Calculated properties

Boltzmann equation in r2SCAN+rVV10 run on orthorhombic ZnHgBa₄As₄ [I222, no. 23], temperature: 300 finished: mean lattice thermal conductivity in r2SCAN with dispersion forces at 300 K = 0.74 W/(m K)
Boltzmann equation in r2SCAN+rVV10 run on orthorhombic MgSiN2 [Pna21], temperature: 300 finished: mean lattice thermal conductivity in r2SCAN with dispersion forces at 300 K = 59.3 W/(m K), lattice thermal conductivity in its worst direction at 300 K by the Boltzmann equation in r2SCAN = 55.11 W/(m K), ratio of the best direction's lattice thermal conductivity to the worst's at 300 K by the Boltzmann equation in r2SCAN = 1.14, mean width of the phonons, as a share of their frequency, at 300 K by the Boltzmann equation in r2SCAN = 0.4 %, share of the lattice thermal conductivity that is tunnelling between modes at 300 K by the Boltzmann equation in r2SCAN = 1 % [lab value: thermal conductivity = 23 W/(m K) (polycrystal, 300 K)]
Boltzmann equation in r2SCAN+rVV10 run on trigonal Mg₂CaSb₂ [P3̄m1, no. 164] finished: mean lattice thermal conductivity in r2SCAN with dispersion forces at 300 K = 5.89 W/(m K) [lab value: thermal conductivity = 4.55 W/(m K) (polycrystal, 295 K, laser flash)]
Boltzmann equation in r2SCAN+rVV10 run on orthorhombic TiCu₂Tl₂Te₄ [C222, no. 21], temperature: 300 finished: mean lattice thermal conductivity in r2SCAN with dispersion forces at 300 K = 0.38 W/(m K)
Boltzmann equation in r2SCAN+rVV10 run on hexagonal CeBaAs₂ [P6₃/mmc, no. 194] finished: mean lattice thermal conductivity in r2SCAN with dispersion forces at 300 K = 7.04 W/(m K)
Boltzmann equation in r2SCAN+rVV10 run on tetragonal BiMg₂KTe [I4mm, no. 107], temperature: 300 finished: mean lattice thermal conductivity in r2SCAN with dispersion forces at 300 K = 1.33 W/(m K)
Boltzmann equation in r2SCAN+rVV10 run on Sr3OI3Br [P-1], temperature: 300 finished: mean lattice thermal conductivity in r2SCAN with dispersion forces at 300 K = 0.52 W/(m K), lattice thermal conductivity in its worst direction at 300 K by the Boltzmann equation in r2SCAN = 0.41 W/(m K), ratio of the best direction's lattice thermal conductivity to the worst's at 300 K by the Boltzmann equation in r2SCAN = 1.49, mean width of the phonons, as a share of their frequency, at 300 K by the Boltzmann equation in r2SCAN = 4.6 %, share of the lattice thermal conductivity that is tunnelling between modes at 300 K by the Boltzmann equation in r2SCAN = 30 %